Simulation summary

SiSn (P63mc); HSE06 hybrid DFT; theoretical smallest direct gap 0.750 eV
ordered Ga0.5Al0.5N (P3m1, No. 156); r2SCAN meta-GGA; theoretical smallest direct gap 3.389 eV
Ag2SeBr6 (Fm-3m, No. 225); DFT-LDA; theoretical smallest direct gap 0.662 eV
CsKSnCl6 (F-43m, No. 216), uniaxially strained by -0.8% along [001]; WC; theoretical smallest direct gap 2.483 eV
ordered MoSe1.5Te0.5 (P3m1, No. 156), at 4 GPa; PBE0@PBE; theoretical smallest direct gap 2.321 eV; vs measured: MoSe1.5Te0.5 (alloy, P63/mmc): optical gap = 1.42 eV (1 layer, photoluminescence peak)
Cd5PbS6 (Cm), on the lattice of Cd5HgS6; DFT (PBE); theoretical smallest direct gap 1.673 eV
ScInN2 (R-3m), +2% biaxial strain in the (10-10) plane; GW (G0W0 from PBE); theoretical smallest direct gap 2.639 eV
ordered MoS0.25Se0.25Te1.5 (Pm, No. 6), uniaxially strained by -0.75% along [010]; rev-vdW-DF2; theoretical smallest direct gap 0.807 eV